According to DFT-HSE06, L21 Co2GeMn ((111) in-plane biaxial strain of +2%, no out-of-plane cell relaxation) has a density of electronic states g(E) within roughly 0.2 eV on either side of the Fermi level of 0.592 states/eV per atom, an electron spin polarization in an energy window around EF of -48.21 %, a largest atomic spin magnetic moment of 3.742 μ_B, a ΔE vs. the undeformed cell of 4.679 meV/atom and an avg. in-plane stress (+ = tension) of 3.169 GPa. As measured, unstrained Co2GeMn (Fm-3m) has an ordered moment of 3.61 μB (for Mn, spin moment, neutron scattering).
According to r2SCAN+SOC, intermetallic UNi5 (F-43m) (ε_biax = +2% in the (001) plane) has an average volume per atom of 12.7 Å^3/atom.
At the DFT-PBEsol level, MnRh2Sb (I4/mmm) shows an orbital moment of the most magnetic element of 0.036 μ_B, a VRH Poisson's ratio of 0.330, a speed of sound (longitudinal, polycrystalline) of 5.303 km/s, a shear sound speed (polycrystalline) of 2.672 km/s and a θD^el of 362.8 K.
According to DFT-PBEsol, ordered TlAgSe0.5S0.5 (I-4m2) (remark: doubtful: the gap is so narrow that the bands may be inverted) has a CBM effective mass of 0.14 m_0.
According to rSCAN, indium rhodium cobalt carbide (InRhCo2C) (P4/mmm) (in the MgRhCo2C lattice) has a density of electronic states g(E) within roughly 0.2 eV on either side of the Fermi level of 0.453 states/eV per atom, an electron spin polarization in an energy window around EF of -7.94 % and a largest atomic spin magnetic moment of 1.225 μ_B.
At the DFT-HSE06 level, intermetallic PdAl2 (Fm-3m) (ε_biax = -0.5% in the (110) plane) shows an average volume per atom of 17.0 Å^3/atom.
At the PET-OMat-S (machine-learned potential) level, titanium platinum silicide (TiPt2Si6) (P-3m1) shows an enthalpy of formation of -0.36 eV atom⁻¹.
According to DFT-r2SCAN, intermetallic Ca3ScAu4 (P4/mmm) (ε_biax = -1.5% in the (001) plane) has an a-axis length of 3.473 Å, a lattice parameter c of 14.65 Å, a density ρ of 8.957 g/cm³, an average nearest-neighbour interatomic distance of 3.019 Å, a shortest Au nearest-neighbour distance of 2.892 Å and a maximum first-shell bond length around gold of 3.183 Å.
According to rev-vdW-DF2, ZrSn4S4Se6 (P3m1) has an average volume per atom of 24.8 Å^3/atom.
At the DFT-PBEsol level, barium tin phosphide (BaSn7P10) (P1) shows an average volume per atom of 25.2 Å^3/atom.
According to WC, double perovskite Ba2MnO6W (remark: not the ground state) has a net spin moment of 0.50 μ_B/atom.
At the DFT-PBEsol level, Fe5B2Si (I4/mcm) shows a net spin moment of 1.01 μ_B/atom. As measured, it has a saturation moment per atom of 1.169 μB (tetragonal Cr5B3-type, powder, 10 K, M(H) magnetisation).
At the DFT-r2SCAN level, Cd3Hg4STe6 (R3m) shows an average volume per atom of 34.0 Å^3/atom.
According to DFT-PBEsol, intermetallic RuNi3Cu4 (Cmm2) has a net spin moment of 0.13 μ_B/atom.
At the PET-MAD-S 1.6 (machine-learned potential) level, BaCdClP (R3m) (in the BaSrPCl lattice) shows a B0 of 13 GPa.
At the DFT-r2SCAN level, Ba2SbGeAs (P21/m) shows an average volume per atom of 34.4 Å^3/atom.
According to DFT-r2SCAN, barium silver hafnium selenide (BaAg2HfSe4) (I222) has a B0 of 33 GPa.
According to MS-PBEl, SrCo4P3 (P4/mmm) has a density of electronic states g(E) within roughly 0.2 eV on either side of the Fermi level of 0.390 states/eV per atom.
According to DFT-r2SCAN, intermetallic NbSn (I4/mmm) (uniaxially strained by +1.6% along [001]) has a ⟨ε⊥⟩ of -0.355 %.
According to DFT-HSE06, CuAl8 (I4/mmm) has a density of electronic states g(E) within roughly 0.2 eV on either side of the Fermi level of 0.286 states/eV per atom.
At the PET-OMat-S (machine-learned potential) level, intermetallic TaNb2Ni2Al7 (Cm) shows an average volume per atom of 15.2 Å^3/atom.
According to DFT-PBEsol, erbium cobalt carbide (ErCoC) (P4_2/mmc) has a calculated E_gap of 0.00 eV.
According to PET-OMAD-S+D3(BJ) (machine-learned potential), AsGa3PSb (P3m1) has an enthalpy of formation of -0.19 eV atom⁻¹.
According to SevenNet-l3i5 (machine-learned potential), lanthanum gold sulfide (La5AuS8) (I-4) has an average volume per atom of 23.7 Å^3/atom.